Simulation summary

Compound  Symmetry  Case  Theory  Result  expt.
Mo  Fd-3m  -  PBEsol  calculated E_g 0.00 eV  Mo (phase not stated): band gap 0 eV (a metal, no gap)
magnesium antimonate  C2/m  -  r2SCAN  CBM effective mass 0.31 m_e  -
V₁₀Si₆C  P-31m  on the lattice of Mo10Si6C  r2SCAN  average nearest-neighbor distance 2.356 Å; average distance from the V site to the atoms in its nearest-neighbour shell 2.483 Å  -
carbon ditelluride  Pnma  -  BEEF-vdW  average volume per atom 46.2 Å³ per atom  -
WCu₃  Fm-3m  -3.6% biaxial strain in the (001) plane  EAM (force field)  E_strain 4.617 meV atom⁻¹; mean in-plane stress σ_∥ (positive = tensile) -1.535 GPa  -
Na₂InNiF₈  P2/m  on the lattice of Ag2InNiF8  rev-vdW-DF2  average nearest-neighbor distance 2.006 Å; Na-site bond length averaged over the 6 nearest neighbours 2.368 Å  -
Ni₂Cu₄Al₉  P-3m1  at 15 GPa  optB88-vdW  DOS near E_F (about ±0.4 eV) 0.215 states/eV per atom  -
A15 Nb₃Ir  -  -1.2% biaxial strain in the (111) plane  MACE-MPA-0 (machine-learned potential)  average volume per atom 17.2 Å³ per atom  unstrained Nb3Ir (Pm-3n): volume 16.89 Å³/atom (diffraction)